Compound	Space group	System	observed	Functional	Volume [A^3/atom]
Al₄Ga₂P₅As	#8	-	-	PBEsol	20.7
CoMo₅	#12	-	-	MACE-MPA-0 (machine-learned potential)	15.1
Mo₂TiHfO₁₀	#2	uniaxial strain ε = +0.8% along [001]	-	r²SCAN	15.3
ZrSiS	P4/nmm	-2% biaxial strain in the (110) plane	unstrained ZrSiS (P4/nmm): volume 16.86 Å³/atom (diffraction)	r²SCAN	16.6